Simulation summary

With vdW-DF-cx, we obtain for W2HfN3 [P-3m1] (on the lattice of HfTi2N3) a theoretical energy gap of 0.00 eV.
With HSE, we obtain for ScGaO3 [R3c] (on the lattice of ScAlO3) a theoretical energy gap of 6.66 eV.
Calculations on Al2GaN3 [P-3m1] (+3.6% biaxial strain in the (10-10) plane) with GW (G0W0 from PBEsol) yield a theoretical energy gap of 3.33 eV. As measured, Al2GaN3 (alloy, P63mc) has a band gap of 4.87 eV (film, optical transmittance and reflectance).
With HSEsol, we obtain for Sn7Si5 [C2] a theoretical energy gap of 0.66 eV.
Calculations on In2GaAlO6 [Cm] (+1% biaxial strain in the (100) plane) with PBE+D3(BJ) yield a theoretical energy gap of 1.53 eV.
With B3LYP, we obtain for CuGaSSe [Cc] (+2.4% biaxial strain in the (100) plane, other dimensions held) a theoretical energy gap of 1.52 eV. Experiment gives unstrained CuGaSSe (I-42d) an optical gap of 1.92 eV (temperature not clearly stated, probably 77 K, absorption).
Calculations on WSSe [P-6m2] (-2% biaxial strain in the (0001) plane) with PBE+D3(BJ) yield a theoretical energy gap of 0.90 eV. Measurements on WSSe (P3m1) find an optical gap of 1.9 eV (film, 1 layer, 0 K, photoluminescence).
Calculations on ordered AlP0.2As0.8 [R3m] (+3% biaxial strain in the (0001) plane, other dimensions held) with TPSS yield a theoretical energy gap of 1.53 eV.
With r²SCAN, we obtain for rutile-type ZrO2 [P4_2/mnm] a theoretical energy gap of 4.06 eV. Experiment gives ZrO2 (phase not stated) a band gap of 5.8 eV.
With PBE0@PBE, we obtain for β-tridymite SiO2 [P63/mmc] (+1.2% biaxial strain in the (0001) plane) a theoretical energy gap of 7.87 eV. As measured, unstrained SiO2 (phase not stated) has a band gap of 9.0 eV (indirect).
Calculations on Mg2Zn3O5 [Imm2] (-1% biaxial strain in the (001) plane) with r²SCAN yield a theoretical energy gap of 1.91 eV. Measurements on Zn0.6Mg0.4O (alloy, wurtzite, P63mc) find an optical gap of 4.35 eV (film, 298 K, direct-gap plot, excitonic edge, barrier layer, optical transmittance).
Calculations on matlockite-type CaFI [P4/nmm] with GW (G0W0 from PBE) yield a theoretical energy gap of 6.49 eV.
Calculations on a 2D form of InS with GGA-PBE yield a theoretical energy gap of 2.01 eV.
With GW (G0W0 from PBE), we obtain for InLiO2 [P-6m2] (at 4 GPa, started as P-6m2) a theoretical energy gap of 1.67 eV. In experiments on InLiO2 (I41/amd), the optical gap is 4.0 eV (from a Tauc plot, at an unstated temperature, by diffuse reflectance, on a powder).
With HSE06@PBE, we obtain for ordered Sn0.2Si0.8C [P3m1] a theoretical energy gap of 1.80 eV.
With GGA-PBE, we obtain for ordered LiCl0.5Br0.5 [R-3m] a theoretical energy gap of 5.02 eV.